Ca2ZnTeO6 [P21/c] was studied in a hybrid's calculation of manganese's light (HSE06 ΔSCF on r²SCAN+U's structure, scaled to measurement), where its luminescence energy of divalent manganese equals 1.89 eV.